First-principles data

LiC<sub>3</sub>O<sub>3</sub>N<sub>3</sub>H<sub>3</sub>Cl (R3m) / r²SCAN / volume per atom 12 Å³/atom [expt.: volume = 11.57 Å³/atom (298 K, diffraction)]
Cu<sub>2</sub>MoO<sub>5</sub> (C2/m) / r2SCAN+U+rVV10 / volume per atom 13 Å³/atom
Mn2RuAl3 (Pmma) / r²SCAN / volume per atom 14 Å³/atom
Ag<sub>2</sub>HgSiSe<sub>2</sub>S<sub>2</sub> (C2) / r²SCAN / volume per atom 24 Å³/atom
LuAuGe (P6<sub>3</sub>mc) / r²SCAN / volume per atom 20 Å³/atom [expt.: volume = 19.68 Å³/atom (diffraction)]
ilmenite-type NaNbO3 (R-3) / r²SCAN / volume per atom 13 Å³/atom [expt.: volume = 12.83 Å³/atom (diffraction)]
Sm<sub>2</sub>Ir<sub>3</sub>Ge<sub>5</sub> (Ibam) / r²SCAN / volume per atom 18 Å³/atom
VP<sub>2</sub> (C2/m) / r²SCAN / volume per atom 14 Å³/atom
Ga<sub>3</sub>SiCN<sub>3</sub> (Pm) / r²SCAN / volume per atom 11 Å³/atom
Al<sub>2</sub>O<sub>3</sub> (Cc) / r²SCAN / volume per atom 13 Å³/atom [expt.: Al2O3 (R-3c): volume = 8.50 Å³/atom (diffraction)]
Ti<sub>3</sub>C<sub>2</sub>N (P-3m1) / r²SCAN / volume per atom 10 Å³/atom
CaGd<sub>4</sub>O<sub>7</sub> (P-1) / r²SCAN / volume per atom 15 Å³/atom
K4ZrTe4 (P42/nmc) / r2SCAN+rVV10 / volume per atom 41 Å³/atom
Bi2O3 (P-421c) / r²SCAN / volume per atom 17 Å³/atom [expt.: volume = 16.88 Å³/atom (diffraction)]
Hf6RuSb2 (P-62m) / r²SCAN / volume per atom 21 Å³/atom
trirutile V<sub>2</sub>WO<sub>6</sub> / r2SCAN+U / volume per atom 11 Å³/atom [expt.: volume = 10.55 Å³/atom (diffraction)]